Simulation summary

Ni2Cl5F3 in Cm | HSE06 (remark: not the ground state; doubtful; without LO-TO splitting) | top zone-centre optical mode: 569 cm-1
β-GaSe in P6₃/mmc, 0.5 GPa | rev-vdW-DF2 | cell volume per atom: 25 Å³ per atom; vs expt.: GaSe (P63/mmc) at ambient pressure: volume = 24.13 Å³/atom (diffraction)
NbVRu2 in P4/mmm | HSE12s | theoretical energy gap: 0.0 eV
hexagonal La₂Ni₃Ga in P-6m2 | HSE06 (remark: doubtful: it includes the strain energy of another functional's geometry) | formation energy: -0.4 eV per atom
orthorhombic Sr₂HfS₄ in Pbam, +0.5% uniaxial strain parallel to [010] | GW (G0W0 from HSE06) | theoretical energy gap: 3.0 eV
monoclinic BeMg₃Te₃S in Cm | r2SCAN | harmonic mean of the directional hole effective masses: 0.455 m_e | highest Gamma-point phonon wavenumber of the calculated cell: 437.5 cm-1 | enthalpy of mixing ΔH_mix from the Cm end members BeMg₃Te₄ and BeMg₃S₄: 2.075 meV atom⁻¹
CaLaRu2Sn2 in P4mm, +4.5% biaxial strain in the (001) plane | HSE06 | mean density of states in a window of roughly ±0.2 eV centred on EF: 0.423 states/eV per atom | strain energy: 55.33 meV atom⁻¹ | mean biaxial stress (tension positive): 7.645 GPa
orthorhombic Hf₂ZrNbN₄ in Pmmm | SevenNet-l3i5 (machine-learned potential) | lowest q = 0 optical phonon frequency ν_opt (minus sign if imaginary): 85.60 cm-1